At the LDA level, LaCuO3 in R-3c shows a volume of 11.0 Å³ per atom. When it is measured, the volume is 11.54 Å³/atom (diffraction). At the PBEsol+D3(BJ) level, C$_6$F$_8$O$_4$ in P$\bar{1}$ (-3% uniaxial strain along [100]) shows a computed band gap of 2.98 eV. According to r²SCAN, Ba3Sc2ZrO9 in P-3m1 has a formation energy of -3.27 eV per atom. At the HSE level, Cu$_2$InGaO$_4$ in R$\bar{3}$m shows a computed smallest direct gap of 2.928 eV, a shear modulus (Hill average) of 46.02 GPa, a Young's modulus (Hill average) of 125.2 GPa, an elastic constant C11 of 200.9 GPa, an elastic constant C12 of 93.04 GPa and an elastic constant C13 of 103.4 GPa. At the r²SCAN level, Au4Cu4Ge in I4/mmm shows a computed band gap of 0.00 eV. At the r²SCAN level, CsGeSbBr$_6$ in P312 shows a shear modulus (Hill average) of 3.73 GPa, a Young's modulus (Hill average) of 10.15 GPa, an elastic constant C11 of 20.74 GPa, an elastic constant C12 of 12.55 GPa and an elastic constant C13 of 9.26 GPa. According to GGA-PBEsol, UCo$_6$Ge$_6$ in P6/mmm (+0.8% uniaxial strain along [11-20]) (remark: doubtful) has a magnetic moment of 0.18 μB per atom. According to HSE, Ag$_3$CrH$_6$ in C2/m has a volume of 10.0 Å³ per atom. According to TM, SrCu$_2$GeS$_4$ in I$\bar{4}$2m has a formation energy of -0.80 eV per atom. According to LAK, KBiSe$_2$ in P4/mbm has a volume of 31.7 Å³ per atom. Measurements on KBiSe2 (R-3m) find a volume of 30.22 Å³/atom (298 K, diffraction). According to MACE-MPA-0 (machine-learned potential), Ba$_3$SrPb$_2$O$_8$ in Amm2 has a lowest optical phonon at the zone centre (negative if imaginary) of -107.8 cm⁻¹. At the GGA-PBEsol level, NaTbSe2 in R-3m (-3% biaxial strain in the (11-20) plane) shows a volume of 24.1 Å³ per atom.